Simulation summary

| compound | symmetry | system | method | remark | result | measured |
|---|---|---|---|---|---|---|
| GaB4As3PSb | P1 | at 3 GPa | r2SCAN meta-GGA | - | hole effective mass (harmonic mean over directions) 0.222 m_e | - |
| Y2Au4In3 | P-3m1 | on the lattice of Y2Ni4In3 | r2SCAN meta-GGA | - | DOS within ~0.2 eV of E_F 0.291 states/eV per atom | - |
| BeAg2SnSe4 | I-42m, tetragonal | +2% isotropic strain within the (001) plane | DFT-LDA | - | DOS within ~0.2 eV of E_F 0.138 states/eV per atom | - |
| KNaPH | P3m1 | -1.5% uniaxial strain along [11-20] | PET-OMat-S (machine-learned potential) | - | E_strain 0.489 meV per atom; uniaxial stress (+ tensile, − compressive) -0.457 GPa | - |
| W2MoSe3STe2 | P1, triclinic | P1 ordered phase, 46% dissimilar pairs | HSE06+D3 | - | mean atomic volume 21 Å³/atom | - |
| LaY4AlO9 | Cm, monoclinic | - | SevenNet-0 (machine-learned potential) | without LO-TO splitting | top zone-centre optical mode 791 cm⁻¹ | - |
| Na2LiCu3C6 | R32, rhombohedral | - | DSH | - | lowest photon energy hν with α ≥ 10 μm⁻¹ 4.680 eV; R(589 nm) 8.886 %; n at 589 nm 1.849; extinction coefficient k at 589 nm 0.000; n at 193 nm 1.829; extinction coefficient k at 193 nm 0.799 | - |
| rutile niobium dioxide | P42/mnm, tetragonal | - | DFT-LDA | - | DOS within ~0.2 eV of E_F 0.494 states/eV per atom; total energy with respect to the I41/a structure 19.32 meV per atom | - |
| ScY6GaN8 | P3m1, trigonal | lattice fixed to that of ScIn6GaN8 | HSE06 hybrid DFT | - | calculated minimum direct band gap 3.235 eV; hole effective mass (harmonic mean over directions) 2.310 m_e; median photon energy hν for optical transitions 7.337 eV | - |
| HgO | I4/mmm | - | PBEsol+D3(BJ) | - | formation enthalpy -0.3 eV/atom | HgO (montroydite, Pnma): formation enthalpy -21.7 kcal/mol (red form) |
| Hf2PdAs4 | P-4m2, tetragonal | - | GGA-PBEsol | - | DOS within ~0.2 eV of E_F 0.333 states/eV per atom | - |
| SrCuSn | P63/mmc, hexagonal | - | HISS+SOC | - | calculated VBM–CBM gap 0.0 eV | - |
| GST124 (GeSb2Te4) | R-3m, rhombohedral | +4.5% isotropic strain within the (0001) plane | r2SCAN meta-GGA | - | strain perpendicular to the (0001) plane -6.175 % | - |
| cubic palladium diselenide | - | - | HSE06 hybrid DFT | - | mean atomic volume 20 Å³/atom | PdSe2 (Pbca): volume 21.20 Å³/atom (diffraction) |
| LuRu2GaC | Cmcm, orthorhombic | - | PET-OMat-S (machine-learned potential) | - | compression modulus 153 GPa | - |
| Pb2Sn2MgCdTe6 | C2, monoclinic | - | r2SCAN meta-GGA | - | mean distance d_avg of the 6 nearest atoms from the Te site 3.166 Å | - |
| Hf2Ir3CuSi4 | P-4m2, tetragonal | - | HSE06 hybrid DFT | - | compression modulus 208 GPa | - |
| bcc ruthenium | - | - | GFN1-xTB (tight binding) | - | mean atomic volume 15 Å³/atom | Ru (P63/mmc): volume 13.57 Å³/atom (diffraction) |
| corundum-type Mg4Ta2O9 | P-3c1 | P-3c1 order with 67% unlike pairs | DFT-LDA | doubtful: it includes the strain energy of another functional's geometry | formation enthalpy -3.2 eV/atom | - |
| Nb2VNi | Ama2, orthorhombic | -0.8% uniaxial deformation along [010] | r2SCAN meta-GGA | - | d_max from V to its first coordination shell 3.039 Å; ⟨ε_⊥⟩ 0.261 % | - |
| ordered In0.25Al0.75Se | P63mc, hexagonal | - | rev-vdW-DF2 | - | lowest photon energy hν with α ≥ 10 μm⁻¹ 2.637 eV; R(589 nm) 28.16 %; n at 589 nm 3.258; extinction coefficient k at 589 nm 0.092; n at 193 nm 1.648; extinction coefficient k at 193 nm 2.236 | - |
| TaMo | Fd-3m, cubic | - | rev-vdW-DF2 | doubtful | mean magnitude of the group velocity on the Fermi surface 6.839 10⁵ m/s | - |
| CsB3S5 | P1, triclinic | - | GGA-PBEsol | - | mean atomic volume 23 Å³/atom | - |
| ordered MgS0.25Se0.75 | Amm2, orthorhombic | (001) in-plane biaxial strain of +3.6%, no out-of-plane cell relaxation | HSE06 hybrid DFT | - | calculated minimum direct band gap 3.304 eV; hole effective mass (harmonic mean over directions) 0.660 m_e; E_strain 21.00 meV per atom; avg. in-plane stress (+ = tension) 3.469 GPa | - |